First-principles data

We ran WC on L10 NiFe (initial space group Cmmm) and found that its calculated bandgap is 0.0 eV.
When Mg3Zn2O5 (R-3m) is calculated with PBE+D3(BJ)+U, the calculated bandgap is 2.7 eV.
We ran PBE0@PBE on a 2D sheet of MoTe2 and found that its calculated bandgap is 2.3 eV.
We ran B3LYP+D3(BJ)-ATM on ordered Sc0.75Al0.25N (R-3m) and found that its calculated bandgap is 1.7 eV.
We ran GW (G₀W₀@PBE) on BaAlSiH (P3m1) and found that its calculated bandgap is 1.1 eV.
When CsPbCl2Br perovskite (P4/mmm) (ε_biax = +2.4% in the (100) plane) is calculated with PBE0, the calculated bandgap is 3.5 eV. Experimentally, unstrained CsPbCl2Br (alloy, Pnma) has a band gap of 2.88 eV.
When theta-Al2O3 (C2/m) is calculated with HSEsol, the calculated bandgap is 6.2 eV. As measured, it has a band gap of 7.4 eV (θ).
When InCuOTe (Pmm2) (at 2 GPa) is calculated with WC+SOC, the calculated bandgap is 0.0 eV.